First-principles data

According to DFT-HSE06, Ag4Sn (C2/m, No. 12) has a DOS within ~0.2 eV of EF of 0.212 states/eV per atom.
At the DFT-r2SCAN level, barium titanium sulfide (BaTiS3) (R-3c, No. 167) shows a volume of 22.4 A^3/atom. Measurements on BaTiS3 (P63/mmc) find a volume of 22.92 Å³/atom (diffraction).
According to DFT-r2SCAN, CaAuAs (P-6m2, No. 187) (+4.5% uniaxial strain along [1-100], other dimensions held) has a mean NN distance of 2.795 Å, a minimum distance from Au to its nearest neighbors of 2.566 Å and a longest Au bond length in the first coordination shell of 2.582 Å.
According to EAM (force field), Ni5AuAg2 (Fmm2, No. 42) has a Hill shear modulus of 29.09 GPa, a modulus of elasticity (Hill average) of 81.02 GPa, a Γ-point frequency of the computational cell's topmost phonon branch of 252.6 cm-1, an Au3Ag–Ni3Ag mixing energy (Pmm2 endmembers as reference) of -31.16 meV per atom, a Poisson's ratio (Hill) of 0.392 and a polycrystalline longitudinal sound velocity of 3.906 km s⁻¹.
At the PET-MAD-S 1.6 (machine-learned potential) level, SnGe3C8 (P3m1, No. 156) (remark: without LO-TO splitting) shows a maximum zone-center phonon frequency (no LO-TO splitting) of 1198 cm-1.
At the DFT-r2SCAN level, matlockite-type BaFCl (P4/nmm) (+1.2% shear strain between [001] and [110]) (remark: without LO-TO splitting) shows a maximum zone-center phonon frequency (no LO-TO splitting) of 284 cm-1.
According to DFT (LDA), Ni5Au (P4/mmm, No. 123) has a DOS within ~0.2 eV of EF of 1.619 states/eV per atom, a spin polarisation of the electronic states near the Fermi level of -70.82 % and a maximum atom-resolved spin moment of 0.572 μ_B.
At the PET-OMAD-S (machine-learned potential) level, zirconium ditelluride (ZrTe2) (C2/m, No. 12) shows a volume of 29.0 A^3/atom.